| Formula | Space group | System | Theory | Result | lab value |
|---|---|---|---|---|---|
| Pb4SnS4Se | R-3m | - | OFR2 | calculated smallest direct gap 0.185 eV | - |
| Mg3Zn2STe4 | Cm | - | GW (G₀W₀@r2SCAN) | calculated smallest direct gap 3.099 eV | - |
| Rb2Cu2SSe | Amm2 | - | DFT-LDA | calculated smallest direct gap 1.439 eV | - |
| AgLiHgSiS4 | I-4 | - | PBEsol+D3(BJ) | calculated smallest direct gap 1.638 eV | - |
| Na4BaSb2 | R-3m | - | WC | calculated smallest direct gap 0.791 eV | - |
| zincblende boron monophosphide | - | (110) plane strained biaxially by -3% | HSE06 hybrid DFT | calculated smallest direct gap 4.034 eV | BP (F-43m): smallest direct gap 4.25 eV (film, photo- and electroreflectance) |
| K2CaCdSb2 | P-4m2 | +2.4% strain applied along the [100] axis | HSE06 hybrid DFT | calculated smallest direct gap 1.211 eV; energy relative to the unstrained cell 2.573 meV/atom; uniaxial stress, positive in tension 0.970 GPa | - |
| ZnAl2HfN4 | I-42m | - | DD-RSH-CAM | calculated smallest direct gap 5.152 eV | - |
| KTaO3 (potassium tantalum oxide) | Pm-3m | (110) plane strained biaxially by -0.75% | HSE06 hybrid DFT | calculated smallest direct gap 4.130 eV | unstrained KTaO3 (Pm-3m): smallest direct gap 4.15 eV (295 K, spectroscopic ellipsometry) |
| CsLuO2 | P6_3/mmc | lattice parameters set to RbLuO2 values | HSE06 hybrid DFT | calculated smallest direct gap 4.491 eV | - |
| Sb2S2Te | R3m | - | DD-RSH-CAM | calculated smallest direct gap 0.786 eV | - |
| cubic trisodium antimonide | - | (001) plane strained biaxially by +2.25% | N12-SX | calculated smallest direct gap 0.830 eV | Na3Sb (hexagonal, P63/mmc): band gap 1.1 eV (n-type photocathode) |